Calculated properties

Within N12, NbIrCo₂ (P4/mmm) (under biaxial strain of -1.6% in the (110) plane) is found to have a volume per atom of 12.5 Å³ per atom. In experiments on unstrained NbRu2Al (Fm-3m), the volume is 14.43 Å³/atom (diffraction). Within LDA, NbRu2Al (Fm-3m) (-0.8% uniaxial strain along [001]) is found to have a volume per atom of 14.1 Å³ per atom. PtTiNb₂S₈ (P3m1) (under biaxial strain of +2.4% in the (0001) plane) was studied in r2SCAN+D3(BJ), where its volume per atom equals 19.9 Å³ per atom. In experiments on SO2 (Aea2), the volume is 18.45 Å³/atom (143 K, diffraction). SO₂ (Fdd2) was studied in PET-OMAD-S (machine-learned potential), where its volume per atom equals 22.3 Å³ per atom. Within PBEsol, ordered In₀.₂₅Al₀.₇₅As₀.₂₅Sb₀.₇₅ (Cm) (under biaxial strain of +2% in the (001) plane) is found to have a volume per atom of 29.3 Å³ per atom. K2MgPbTe4 (I-42m) was studied in B3PW91, where its volume per atom equals 35.9 Å³ per atom. Within r2SCAN+D4, ordered Zn₀.₅Cd₀.₅Se (P3m1) ((3,3) superlattice) is found to have a volume per atom of 25.4 Å³ per atom. Within SCAN+rVV10, Li₄CuNBrCl (Imm2) is found to have a volume per atom of 16.0 Å³ per atom.